Q: What does PBEsol give for VZr2N3 in Immm?
A: The near-Fermi-level density of states (DOS, window half-width ≈ 0.2 eV) is 0.494 states/eV per atom, the spin polarization ratio near the Fermi energy is 24.84 %, the arithmetic mean of the Voigt and Reuss shear moduli is 144.9 GPa, the Hill Young's modulus EH is 365.4 GPa, the largest single-site spin moment (m_max) is 1.069 Bohr magnetons and the VRH Poisson's ratio is 0.261.

Q: What does vdW-DF-cx give for Ga3Ge in Fm-3m (remark: doubtful: the k-mesh, or the interpolation on it, may be too coarse)?
A: The near-Fermi-level density of states (DOS, window half-width ≈ 0.2 eV) is 0.342 states/eV per atom and the ⟨vF⟩ is 13.19 10⁵ m/s.

Task: estimate the PBEsol result for CdCa4Ba in P4/mmm ((001) biaxial strain, ε = +3%) (remark: without LO-TO splitting).
Answer: maximum zone-center phonon frequency (no LO-TO splitting) 176 cm-1

Task: estimate the HSE06 result for ordered Cd0.75Hg0.25Te in R3m (+2.25% axial strain in the [1-100] direction).
Answer: calculated band gap 0.82 eV
Measurements on Cd0.75Hg0.25Te (alloy, F-43m) find an optical gap of 1.15 eV (film, electrodeposited as x = 0.72, annealed at 300 C with Hg loss, optical absorption).

Q: What does PBEsol give for BiK2LiBr6 in R3?
A: The Debye characteristic temperature from elastic data is 120.5 K.

Task: estimate the HSE06 result for MgYScNi2 in I-4m2 (on the lattice of MgYScPt2).
Answer: near-Fermi-level density of states (DOS, window half-width ≈ 0.2 eV) 0.630 states/eV per atom

Q: What does LDA give for V2ZrN3 in P4/mmm?
A: The near-Fermi-level density of states (DOS, window half-width ≈ 0.4 eV) is 0.883 states/eV per atom, the spin polarization ratio near the Fermi energy is 2.84 % and the largest single-site spin moment (m_max) is 0.343 Bohr magnetons.

Task: estimate the DD-RSH-CAM result for BaZnBiH in P3m1.
Answer: calculated band gap 1.00 eV

Q: What does r2SCAN give for β-tungsten monoboride?
A: The maximum distance from B to its first-shell neighbors is 1.862 Å.

Q: What does HSE06 give for ZnIn6GeN8 in P-42m?
A: The calculated smallest valence-to-conduction band gap at the same k-point is 0.707 eV.

Q: What does HSE06 give for LiNb3O8 in Cm (at 2 GPa)?
A: The calculated band gap is 3.87 eV.
Measurements on LiNb3O8 (P21/c) at ambient pressure find a band gap of 3.71 eV (powder, diffuse reflectance).

Q: What does HISS+SOC give for Ag4Ca2Ba2As3P in Cm?
A: The directionally averaged hole effective mass (harmonic mean) is 0.111 m_0 and the ΔH_mix relative to BaCaAg2As2 (P-3m1) and BaCaAg2P2 (P-3m1) is 2.265 meV per atom.

Q: What does LDA give for PtRuCa2O6 in C2/m (remark: doubtful: it includes the strain energy of another functional's geometry)?
A: The ΔEf is -2.06 eV/atom.

Task: estimate the HSE06 result for Ga2GeSe in I-42d.
Answer: bulk modulus B0 58 GPa

Task: estimate the PBEsol result for Rb2YScSe3S in Pm.
Answer: directionally averaged hole effective mass (harmonic mean) 0.420 m_0, arithmetic mean of the Voigt and Reuss shear moduli 26.24 GPa, Hill Young's modulus EH 65.32 GPa, ω_max(Γ) of the simulation cell 262.1 cm-1, ΔH_mix relative to Rb2YScSe4 (P2/m) and Rb2YScS4 (P2/m) 1.181 meV per atom and VRH Poisson's ratio 0.245

Q: What does r²SCAN+rVV10 give for V3Li2NaO6 in Cm?
A: The directionally averaged hole effective mass (harmonic mean) is 1.003 m_0.